GFN1-xTB (tight binding) gives In3P2As (Cm) a VRH shear modulus G of 21.72 GPa, an E_Hill of 58.41 GPa, a Poisson's ratio (Hill) of 0.344, a calculated Vickers hardness (empirical relation) of 3.280 GPa, a longitudinal sound speed in the polycrystalline material of 4.311 km/s and a transverse acoustic velocity vT in polycrystalline form of 2.100 km/s.

HSE06@PBE gives a trigonal Zn₂MgTe₃(112̄0) slab (P3m1) (4.4 Å thick) a calculated smallest valence-to-conduction band gap at the same k-point of 3.328 eV.

LDA gives rhombohedral ordered Mg₀.₅Zn₀.₅SnO₃ (R3) (remark: doubtful: it includes the strain energy of another functional's geometry) an enthalpy of formation of -2.12 eV per atom.

PBEsol0 predicts that a trigonal ordered Si₀.₅Ge₀.₅(112̄0) slab (P3m1) (6.0 Å slab, dangling bonds saturated with H) has a calculated smallest valence-to-conduction band gap at the same k-point of 2.776 eV.

LDA gives a two-dimensional (2D) nanosheet of Zr₃ClF₅ (remark: doubtful: it includes the strain energy of another functional's geometry) an E_mix (reference: ZrCl₂ and ZrF₂ sheets of the same type) of -3.450 meV/atom.

LDA predicts that a monoclinic Mo₅W(100) slab (P2/m) (8.1 Å thick) has a work function of 3.87 eV.

PBEsol+D3 gives the (100) surface of GaAlP2 (P-4m2) (5.8 Å film) (remark: doubtful: it includes the strain energy of another functional's geometry) a surface formation energy of 1.14 J/m².

PET-OMat-S (machine-learned potential) predicts that monoclinic Ta₂HfC₃ (P2/m) has a VRH shear modulus G of 190.3 GPa, an E_Hill of 466.9 GPa and a Poisson's ratio (Hill) of 0.227.

PBEsol gives neutral Pb on the Au site in tetragonal PbAu₂ (I4₁/amd) (-0.8% biaxial (001) strain, 24-atom supercell, Pb-rich conditions) a formation energy E_f of 0.08 eV.

PW91 predicts that an alpha-tin(001) slab (Fd3̄m) (11.4 Å slab, dangling bonds saturated with H) has a calculated smallest valence-to-conduction band gap at the same k-point of 0.250 eV. Experiment gives bulk Sn (α, Fd-3m) a band gap of 0.0 eV (300 K).

PBE gives a rhombohedral HfSiC₂(112̄0) slab (R3m) (9.9 Å thick) an electron affinity (EA) of 2.90 eV.

MACE-MPA-0 (machine-learned potential) gives the neutral Si self-interstitial in open-framework silicon (Si24) (36-atom cell, μi = μi(pure element)) a formation energy E_f of 1.46 eV.

PBE gives a neutral Te monovacancy (next to 1 Bi and 2 Sb) in a sheet of InBi₂SbTe₆ (supercell size: 20 atoms) (remark: doubtful) an electron affinity (EA) of 4.42 eV.

PBEsol predicts that a rhombohedral ordered Cd₀.₅Hg₀.₅S₀.₅Se₀.₅(112̄0) slab (R3m) (4.2 Å thick) has an electron affinity (EA) of 4.05 eV.

SCAN gives N substituting for O (site 2 of 8) in CdZnO2 (P3m1) (12.5% N) (remark: doubtful: the moment doesn't fit the electron count, so bands are partly filled on this k-mesh) a M_tot per cell of 0.763 μ_B and a maximum local spin moment of 0.428 μ_B.

PBE+D3 gives a wurtzite zinc sulfide(112̄0) slab (P6₃mc) (5.8 Å thick) an E_vac − E_VBM of 6.28 eV. When ZnS (phase not stated) is measured, the ionisation energy is 7.5 eV.

GLLB-SC gives a sheet of GeI2 (R-3m) (2 layers) a calculated smallest valence-to-conduction band gap at the same k-point of 3.426 eV. As measured, bulk GeI2 (P-3m1) has a band gap of 2.59 eV (optical measurement).

rSCAN gives a (001) film of K (about 8 Å thick, with Cs for the outermost K) a work function of 2.13 eV.

PBE gives beta-AlGaO₃ a volume of 10.2 Å³ per atom.

PBE gives orthorhombic ordered W₀.₅Mo₀.₅ (Cmmm) (remark: doubtful: it includes the strain energy of another functional's geometry) an enthalpy of formation of 0.01 eV per atom.

LAK gives cubic BiCs₁₂Sb₃ (Pm3̄m) (remark: doubtful: the cell and its end members may not have kept one structure) a mixing enthalpy with respect to Fm3̄m Cs₃Sb and Fm3̄m Cs₃Bi of 0.813 meV/atom.

PBE predicts that a rhombohedral SnPbS₂(101̄0) slab (R3̄m) (4.8 Å thick) (remark: doubtful: it includes the strain energy of another functional's geometry) has a surface formation energy of 0.30 J/m².

PBEsol gives W7Ta (P-4m2) a lattice constant a of 5.055 angstrom, a unit-cell edge length c of 5.056 angstrom, a ρ of 18.87 g/cc, an average nearest-neighbor distance of 2.598 angstrom and an average distance between Ta and its 14 nearest neighbours of 2.937 angstrom.

rev-vdW-DF2 predicts that a two-dimensional (2D) nanosheet of hexagonal germanium carbide (P6₃/mmc) (layer count 2) has an energy of cleavage of 0.33 J/m².

SevenNet-l3i5 (machine-learned potential) gives an As atom occupying a Ge lattice site in A15 niobium-germanium (on 1 of 8 sublattice sites) a substitution energy of -0.29 eV.

PBEsol predicts that SnS (Pnma) has a volume of 23.5 Å³ per atom. In experiments on SnS (Pnma), the volume is 24.54 Å³/atom (diffraction).

r2SCAN predicts that an orthorhombic CsCNS(100) slab (Pnma) (4.1 Å thick) has a calculated bandgap energy of 4.94 eV.

LDA gives triclinic Ge₂TiSiN₄O₂ (P1) (remark: doubtful: it includes the strain energy of another functional's geometry) a mixing enthalpy with respect to P21 GeSiN₂O and P21 GeTiN₂O of 16.77 meV/atom.

revPBE+D3(BJ) predicts that a neutral Se vacancy in a sheet of GaSe (36-atom cell) has an E_vac − E_VBM of 5.39 eV.

PBEsol predicts that a hexagonal Fe₃Ge(0001) slab (6.2 Å thick) has a work function of 4.80 eV.

PBE predicts that a neutral Co monovacancy in rhombohedral CoFeSi₄ (R3̄m) (24-atom cell, μi = μi(pure element)) has a formation energy E_f of 2.07 eV.

PBE gives a Ga atom occupying a Si lattice site (site 1 of 3) in trigonal ZrSiC₂ (P3m1) (doped with 11.1% gallium) a lattice constant a of 3.345 angstrom, a unit-cell edge length c of 16.82 angstrom, a mean distance between the dopant and its 4 nearest neighbours of 2.145 angstrom and a relative variation of the volume per atom of 1.164 %.